Calculated properties

AlGa3O6 (Cm), (100) biaxial strain, ε∥ = -2.4%, ε⊥ = 0 | HSE06@PBE | calculated lowest direct bandgap 4.725 eV; vs experimental value: Al0.5Ga1.5O3 (alloy, monoclinic beta, C2/m): band gap = 5.15 eV (film, XPS energy loss onset)
CSi3 (P3) | mBJ | directionally averaged hole effective mass (harmonic mean) 0.466 mₑ
ZnSiO3 (Ibam) | PBEsol | calculated lowest direct bandgap 3.542 eV
PbFCl-type SrFCl, biaxial ε∥ = -1.2%, (001) plane | revPBE | directionally averaged hole effective mass (harmonic mean) 1.522 mₑ
Cr2WNbN2 (P4/nmm), P4/nmm ordering, 0% unlike pairs | PBEsol (remark: doubtful: it includes the strain energy of another functional's geometry) | E − E(P4/nmm order, 50% unlike pairs) 0.936 meV per atom
perovskite-type YRh3B (Pm-3m) | r2SCAN | V/N 14.6 Å³ per atom; vs experimental value: volume = 14.44 Å³/atom (diffraction)
NbBiPb2O6 (P4/mmm), lattice fixed to that of Ba2BiNbO6 | r2SCAN | electronic DOS in a window of about ±0.2 eV centered on the Fermi energy 0.172 states/eV per atom
Mo2S3Se (P3m1) | optB88-vdW | V/N 18.9 Å³ per atom
HfSiO4 (Cmmm), P = 4.5 GPa | PBEsol (remark: without LO-TO splitting) | ω_max(Γ) 874 cm⁻¹; vs experimental value: HfSiO4 (I41/amd) at ambient pressure: highest zone-centre phonon = 1022 cm⁻¹ (powder, Raman spectroscopy)
In3GaSe4 (P3m1), +2% biaxial strain in the (0001) plane, other dimensions held | PBE+D3(BJ) (remark: doubtful: the gap is so narrow that the bands may be crossed or inverted) | calculated Eg 0.11 eV
ScInO3 (Pm-3m) | vdW-DF-C09 | electronic DOS in a window of about ±0.2 eV centered on the Fermi energy 0.529 states/eV per atom
Co2Ni3Si10 (Immm) | GFN1-xTB (tight binding) | V/N 14.3 Å³ per atom
cassiterite (SnO2), uniaxially strained by +3% along [001], zero transverse strain | MACE-MPA-0 (machine-learned potential) | lowest Γ-point phonon frequency excluding acoustic modes (imaginary reported as negative) 129.4 cm⁻¹
MnOTe (Imm2), biaxial ε∥ = -1%, (001) plane | MACE-MPA-0 (machine-learned potential) (remark: doubtful) | total energy per atom referenced to zero strain 0.043 meV per atom | mean biaxial stress (tension positive) -0.062 GPa
TiSiO4 (F-43m) | PBEsol | polycrystalline Poisson's ratio ν (Hill average) 0.397 | longitudinal sound velocity vl (polycrystalline) 8.938 km/s | transverse wave speed cT in a polycrystalline solid 3.696 km/s | Debye temperature from elastic constants 454.1 K
LiAgF2 (Pmn21) | PBE+D3 | V/N 13.4 Å³ per atom